DFT (LDA) gives BaLaTi2O6 in P4/mmm a theoretical energy band gap of 0.00 eV. r2SCAN+D3(BJ) predicts that 2H-niobium(IV) sulfide (+0.75% uniaxial strain along [1-100]) has a N(E) within ~0.2 eV of E$_{F}$ of 0.892 states/eV per atom, a ΔE vs. the undeformed cell of 0.499 meV per atom and a uniaxial stress (+ tensile, − compressive) of 1.209 GPa. hybrid DFT (HSE06) gives MnRuRhGa in R3m, No. 160 (at 3 GPa) a N(E) within ~0.4 eV of E$_{F}$ of 0.314 states/eV per atom and a largest atomic spin magnetic moment of 4.001 Bohr magnetons. PET-OMat-S (machine-learned potential) gives Cu$_{2}$CoPbSe$_{4}$ in I$\bar{4}$2m, No. 121 (remark: without LO-TO splitting) a highest optical phonon frequency at Γ of 246 cm-1. DFT (PBEsol) predicts that CeRu2BP in Cmcm has a calculated density of 8.482 g/cm^3, a mean distance to the closest neighbouring atom of 2.184 Å, a unit-cell edge length a of 3.896 Å, a cell parameter along the b axis of 10.98 Å, a length of lattice vector c of 7.030 Å and an average nearest-neighbor distance at the 4-coordinate Ce site of 2.685 Å. OFR2 predicts that CaLiGa3 in I-4m2 has a theoretical energy band gap of 0.00 eV. rVV10 gives Pb$_{2}$As$_{2}$S$_{3}$Po$_{2}$ in P$\bar{3}$m1, No. 164 an elastic stiffness constant C$_{44}$ of 24.82 GPa and a ν$_{VRH}$ of 0.283. EAM (force field) gives Ag$_{5}$PdAl in P1, No. 1 (at 8 GPa) a V/N of 15.6 A^3/atom. hybrid DFT (HSE06) gives ScGa$_{6}$As$_{7}$ in R3m, No. 160 a theoretical energy band gap of 1.39 eV. As measured, unstrained CuGaO2 (R-3m) has a band gap of 2.55 eV (powder, optical absorption). TASK gives delafossite copper(I) gallium oxide in R$\bar{3}$m, No. 166 (+1.5% uniaxial strain along [11-20]) a theoretical energy band gap of 1.75 eV. mBEEF predicts that FeAg$_{3}$C$_{6}$N$_{6}$ in P$\bar{3}$1m, No. 162 has a net magnetization of 0.06 μB per atom. AM05 predicts that HfZrPt2Pd4 in P4/mmm (-0.8% biaxial strain in the (110) plane) has a theoretical energy band gap of 0.00 eV. optB86b-vdW gives Au$_{6}$In$_{5}$Bi in R32, No. 155 (+4.5% uniaxial strain along [1-100]) a N(E) within ~0.4 eV of E$_{F}$ of 0.386 states/eV per atom. DFT (r2SCAN) predicts that HfZrV6N8 in Fmmm has a calculated density of 7.447 g/cm^3, a mean distance to the closest neighbouring atom of 2.058 Å, a unit-cell edge length a of 6.050 Å, a cell parameter along the b axis of 8.514 Å, a length of lattice vector c of 11.90 Å and an average nearest-neighbor distance at the 6-coordinate V site of 2.113 Å. DFT (PBEsol) gives NbCu$_{3}$Al in Cmcm, No. 63 (-0.75% uniaxial strain along [001]) a N(E) within ~0.2 eV of E$_{F}$ of 0.463 states/eV per atom, a ΔE vs. the undeformed cell of 0.168 meV per atom and a uniaxial stress (+ tensile, − compressive) of -0.670 GPa. r2SCAN+D3(BJ) gives C10H4N4S4 in P21/c (at 2 GPa) a conduction-band effective mass of 2.74 m0. As measured, CdS (P63mc) has a volume of 25.12 Å³/atom (diffraction). hybrid DFT (HSE06) predicts that wurtzite cadmium monosulfide in P6$_{3}$mc, No. 186 has a V/N of 25.6 A^3/atom. MACE-MPA-0 (machine-learned potential) predicts that KNaSe in P4/nmm, No. 129 (remark: without LO-TO splitting) has a highest optical phonon frequency at Γ of 199 cm-1. DFT (r2SCAN) predicts that Pb$_{3}$Te$_{2}$Br$_{2}$ in C2/m, No. 12 has a conduction-band effective mass of 0.24 m0. SevenNet-l3i5 (machine-learned potential) predicts that MnCu$_{14}$Ge in P4/mmm, No. 123 has a V/N of 12.3 A^3/atom. DFT (r2SCAN) predicts that MnFeGe$_{2}$ in P4/mmm, No. 123 (P4/mmm order with 33% unlike pairs) has a net magnetization of 0.96 μB per atom. DFT (r2SCAN) predicts that Zn2Ge2PAs3 in P1 (-2% uniaxial strain along [100]) has a ΔE vs. the undeformed cell of 3.208 meV per atom and a uniaxial stress (+ tensile, − compressive) of -2.298 GPa. DFT (r2SCAN) gives HfZr2PdNi3Sb4 in Pm (on the lattice of HfZr2PdNi3As4) a N(E) within ~0.4 eV of E$_{F}$ of 0.375 states/eV per atom. DFT (PBEsol) predicts that La$_{5}$Ga$_{2}$Sn in I4/mcm, No. 140 has a N(E) within ~0.4 eV of E$_{F}$ of 1.234 states/eV per atom. PET-OMat-S (machine-learned potential) gives CoNi$_{5}$ in P4/mmm, No. 123 an E$_{form}$ of 0.00 eV/atom. DFT (PBEsol) gives Fe$_{5}$Al$_{2}$ in R$\bar{3}$m, No. 166 a unit-cell edge length a of 4.018 Å, a length of lattice vector c of 17.38 Å, a calculated density of 6.829 g/cm^3 and a mean distance to the closest neighbouring atom of 2.407 Å. DFT (r2SCAN) gives Co$_{3}$Si in P6$_{3}$/mmc, No. 194 (+3% uniaxial strain along [0001], other dimensions held) a N(E) within ~0.2 eV of E$_{F}$ of 0.943 states/eV per atom, a ΔE vs. the undeformed cell of 14.24 meV per atom and a uniaxial stress (+ tensile, − compressive) of 14.31 GPa. hybrid DFT (HSE06) predicts that HfPd$_{5}$ in Cmmm, No. 65 has a theoretical energy band gap of 0.00 eV. DFT (PBEsol) predicts that Zr$_{3}$Ni$_{4}$Ge$_{2}$Si$_{2}$ in Immm, No. 71 (+2% biaxial strain in the (010) plane) has a N(E) within ~0.4 eV of E$_{F}$ of 0.426 states/eV per atom, a ΔE vs. the undeformed cell of 11.89 meV per atom and a mean in-plane stress (negative in compression) of 6.301 GPa. TM gives LaMn$_{2}$Si$_{2}$C in P4/mmm, No. 123 (spins alternating (001) planes) a N(E) within ~0.4 eV of E$_{F}$ of 0.610 states/eV per atom and a largest atomic spin magnetic moment of 0.595 Bohr magnetons. DFT (LDA) predicts that Hf2S2SeTe in Cm has a theoretical energy band gap of 0.00 eV. PET-OMat-S+D3(BJ) (machine-learned potential) predicts that dicesium cerium hexachloride in Fm$\bar{3}$m, No. 225 has a bulk elastic modulus of 11 GPa.